a (001)-oriented CrTiNb8O7 surface (P4/mmm, #123) was studied in DFT (r2SCAN), where its surface energy σ equals 1.36 J m-2. Within DFT (r2SCAN), Cs5Se2I (I4/mcm, #140) is found to have an enthalpy of formation of -1.38 eV/atom. Within SCAN, aluminium phosphate (AlPO4) (I-4, #82) is found to have an atomic volume of 15.2 Å^3/atom. Experimentally, it has a volume of 12.94 Å³/atom (diffraction). Co2GeS4 (Pmn21, #31) (double counting: following, bands: pbesol, kelvin: 600) was studied in PBEsol+DMFT at 600 K, paramagnetic, where its Eg (DMFT, paramagnetic) equals 1.9 eV, its maximum persistent local moment μ_loc (one Cartesian component, paramagnetic DMFT) equals 2.74 μ_B and its largest equal-time local moment ⟨m_z²⟩^(1/2) from dynamical mean-field theory (DMFT) equals 2.79 μ_B. Within DFT (r2SCAN), AgTaS3 (P-1, #2) is found to have a mass per unit volume of 5.92 g/cc, a decomposition energy ΔEd (compound minus competing phases) of -13 meV/atom and a cohesive energy per atom of 4.72 eV/atom. When AgTaS3 (phase not stated) is measured, the density is 6.82 g/cm³ (orthorhombic, layered). Within DFT (r2SCAN), MnHf2TaN5 (P1, #1) is found to have a magnetization M of 0.00 Bohr magnetons per atom. Within DFT (r2SCAN), a (111)-oriented HfFe surface (Cmcm, #63) is found to have an electron work function of 4.09 eV. Sr2YSnN3 (P21/m, #11) was studied in DFT (r2SCAN), where its enthalpy of formation equals -1.00 eV/atom. W2Ge (I4/mmm, #139) was studied in DFT (r2SCAN), where its magnetization M equals 0.00 Bohr magnetons per atom. ZnAl2S4 (P1) was studied in DFT (r2SCAN), where its magnetization M equals 0.00 Bohr magnetons per atom. a (023)-oriented TaNb2N5 surface (Cmc21, #36) was studied in DFT (r2SCAN), where its surface energy σ equals 1.23 J m-2. Nb4Fe7Si (P-3m1) was studied in r²SCAN+rVV10, where its enthalpy of formation equals -0.19 eV/atom. Within r²SCAN+DMFT at 600 K with a fixed double counting, paramagnetic, Co3Rh5 (P63/mmc, #194) (double counting: fixed, bands: r2scan, kelvin: 600) is found to have an Eg (DMFT, paramagnetic) of 0.0 eV, a maximum persistent local moment μ_loc (one Cartesian component, paramagnetic DMFT) of 0.84 μ_B and a largest equal-time local moment ⟨m_z²⟩^(1/2) from dynamical mean-field theory (DMFT) of 1.67 μ_B. GeIrF8 (P21212, #18) was studied in r²SCAN+rVV10, where its enthalpy of formation equals -2.08 eV/atom. ZrIr2Pt (P4/mmm, #123) was studied in DFT (r2SCAN), where its atomic volume equals 15.7 Å^3/atom. Within DFT (r2SCAN), Be5C2H2 (P63mc, #186) is found to have a mass per unit volume of 1.71 g/cc, a cohesive energy per atom of 4.20 eV/atom and a total DOS at the Fermi energy of 0.177 per eV per atom. Ti8C (Fm-3m) was studied in DFT (r2SCAN), where its magnetization M equals 0.00 Bohr magnetons per atom. Within r²SCAN+rVV10, CuAu2GeP2 (Cc) is found to have a magnetization M of 0.00 Bohr magnetons per atom. Within r²SCAN+rVV10, YPd3Bi3 (P63/mmc, #194) is found to have a mass per unit volume of 10.89 g/cc, a decomposition energy ΔEd (compound minus competing phases) of 200 meV/atom, a cohesive energy per atom of 4.04 eV/atom and a total DOS at the Fermi energy of 0.55 per eV per atom. Cu7PtO6 (C2/m, #12) was studied in r²SCAN+U, where its enthalpy of formation equals -0.66 eV/atom. Within DFT (r2SCAN), LiGdHfO4 (P2/c, #13) is found to have a largest site-resolved magnetic moment of 6.84 μ_B, a saturation magnetic polarisation Js of 0.00 T and a FM stabilisation energy against the most favourable competing order of -2 meV per magnetic atom. Within r²SCAN+U, NiFeHTeO6 (P1, #1) is found to have a mass per unit volume of 5.60 g/cc and a decomposition energy ΔEd (compound minus competing phases) of 47 meV/atom. PtVSbS6 (P312, #149) was studied in r²SCAN+rVV10, where its decomposition energy ΔEd (compound minus competing phases) equals 35 meV/atom. W2MoN6 (P-62m, #189) was studied in DFT (r2SCAN), where its enthalpy of formation equals -0.38 eV/atom.